First-principles data

With RPA@r²SCAN, we obtain for Ti₃GaC (titanium gallium carbide) (space group Pm-3m) a heat of formation of -0.66 eV atom⁻¹. Calculations on GaB₅N₄P₂ (space group P-6m2) with rVV10 yield a harmonic mean of the directional hole effective masses of 0.531 m_0. With r²SCAN, we obtain for Ti3Al7 (space group C2/m) (-1.2% biaxial strain in the (001) plane) a longest Ti bond length in the first coordination shell of 2.894 angstrom and an out-of-plane strain ε_⊥ for the (001) orientation of 0.659 %. Calculations on MgHfO₃ (magnesium hafnium oxide) (space group P4mm) with GW (G0W0@PBE) yield a calculated electronic band gap of 3.42 eV. With EAM (force field), we obtain for AgCu₈ intermetallic (space group P-31m) (+0.5% uniaxial strain parallel to [1-100]) an elastic strain energy of 0.115 meV/atom and a uniaxial stress (tension positive) of 0.584 GPa. Calculations on TiPtSi (space group P-62m) with rev-vdW-DF2 yield a calculated electronic band gap of 0.00 eV. Calculations on Ba₂MgS₂Br₂ (space group I4/mmm) (+1.2% isotropic strain within the (001) plane) with HSE yield an a of 5.022 angstrom, a c of 16.54 angstrom, a ρ_calc of 4.164 g cm⁻³, an average distance from each atom to its closest neighbor of 2.835 angstrom, a shortest Mg nearest-neighbour distance of 2.511 angstrom and a longest Mg bond length in the first coordination shell of 2.511 angstrom. With r²SCAN+D3(BJ), we obtain for VW₃Se₆Te₂ (space group P-6m2) a net spin moment of 0.08 μB per atom. Calculations on Sc₂MnNi₂ intermetallic (space group Immm) with MACE-MPA-0 (machine-learned potential) (remark: not the ground state) yield an arithmetic mean of the Voigt and Reuss shear moduli of 38.41 GPa, a polycrystalline Young's modulus (Hill) of 102.1 GPa, a VRH Poisson's ratio of 0.329, a longitudinal sound speed in the polycrystalline material of 5.277 km s⁻¹, a transverse elastic wave velocity in the polycrystal of 2.667 km s⁻¹ and a Debye temperature (elastic) of 352.3 K. With PET-OMat-S (machine-learned potential), we obtain for Ti₈Mn₃Ag intermetallic (space group P4/mmm) an arithmetic mean of the Voigt and Reuss shear moduli of 36.43 GPa, a polycrystalline Young's modulus (Hill) of 99.72 GPa, a C11 of 239.5 GPa, a C12 of 74.80 GPa, a C13 of 87.08 GPa and a C33 of 172.2 GPa. With HSEsol, we obtain for GaB₅P₆ (space group P3m1) a DOS near E_F (about ±0.4 eV) of 0.045 states/eV per atom. With rVV10, we obtain for C₂H₅O₃Re (space group P2₁/c) (under 3 GPa) (remark: doubtful: two programs disagree under rVV10) a harmonic mean of the directional hole effective masses of 4.700 m_0. Calculations on Ga₂Al₂As₃Sb (space group P3m1) with HISS yield a transverse elastic wave velocity in the polycrystal of 3.124 km s⁻¹ and a Debye temperature (elastic) of 357.9 K. With r²SCAN+rVV10, we obtain for RbKSrCr₂O₈ (space group R3m) (+4.5% isotropic strain within the (0001) plane) an atomic volume of 16.0 Å3/atom. With r²SCAN, we obtain for FeSi (iron silicide) (space group P2₁/c) (uniaxial strain ∥ [100]: +1.6%, transverse dimensions constant) an average distance from each atom to its closest neighbor of 2.308 angstrom, a shortest Si nearest-neighbour distance of 2.308 angstrom and a longest Si bond length in the first coordination shell of 2.784 angstrom. With HSE, we obtain for C₄H₇BrINS₂ (space group Cc) an atomic volume of 16.9 Å3/atom. Experiment gives C4H7BrINS2 (Cc) a volume of 14.56 Å³/atom (293 K, diffraction). Calculations on Ir₄Rh₅Ni intermetallic (space group P4/mmm) (-0.5% uniaxial strain parallel to [001]) with MACE-MPA-0 (machine-learned potential) yield an atomic volume of 13.9 Å3/atom. With PET-OMat-S (machine-learned potential), we obtain for NbWRh₆ intermetallic (space group P-3m1) a K_0 of 257 GPa. Calculations on Cu₂ZnGeTe₃Se (space group Cm) (ordered P1 structure with 50% unlike-atom pairs) with GGA-PBEsol yield an energy relative to the Cm ordering with 50% unlike pairs of 0.094 meV/atom. Calculations on WRu8 (space group I4/mmm) with PBEsol+SOC yield a DOS near E_F (about ±0.2 eV) of 1.081 states/eV per atom. With GGA-PBEsol, we obtain for Au6CuAl2 (space group C2/m) (+3.6% biaxial strain in the (001) plane, other dimensions held) a DOS near E_F (about ±0.2 eV) of 0.301 states/eV per atom, an elastic strain energy of 33.19 meV/atom and an average in-plane normal stress (+ tensile, − compressive) of 8.482 GPa. With r²SCAN+D3(BJ), we obtain for Sb₂OS₂ (space group C2/m) a harmonic mean of the directional hole effective masses of 1.413 m_0. With MVS, we obtain for Pd3TeS3Se2 (space group P3m1) a DOS near E_F (about ±0.2 eV) of 0.403 states/eV per atom. With MS0, we obtain for WCrSi₄C₆ (space group P3m1) ((0001) plane strained biaxially by +2.4%, remaining dimensions unchanged) a net spin moment of 0.17 μB per atom. With rev-vdW-DF2, we obtain for Ga₃B₄N₄P₃ (space group R3m) an atomic volume of 11.4 Å3/atom. With GGA-PBEsol, we obtain for CrHfTaC₃ (chromium hafnium tantalum carbide) (space group Imm2) a heat of formation of -0.45 eV atom⁻¹. With GGA-PBEsol, we obtain for Cd₆SSe₂Te₃ (space group Pmm2) a frequency of the lowest Γ-point optical mode (negative values denote imaginary frequencies) of 27.23 1/cm. Calculations on Cr₂FeGaN (chromium iron gallium nitride) (space group P4/mmm) (+1.2% isotropic strain within the (001) plane) with HSE yield a net spin moment of 1.61 μB per atom. With HSE, we obtain for Hf4Ta4Ti7Mn (space group P-43m) (remark: doubtful: it includes the strain energy of another functional's geometry) a heat of formation of 0.24 eV atom⁻¹. Calculations on IrPtNi₂Al₄ intermetallic (space group R-3m) with rSCAN yield a DOS near E_F (about ±0.2 eV) of 0.387 states/eV per atom. Calculations on PdCu₄Ni₂ intermetallic (space group P-1) with r²SCAN yield a heat of formation of 0.01 eV atom⁻¹. With rVV10, we obtain for C9H11ClN2O (space group P-1) (at 2 GPa) (remark: doubtful) an electron effective mass m* of 4.87 m_0.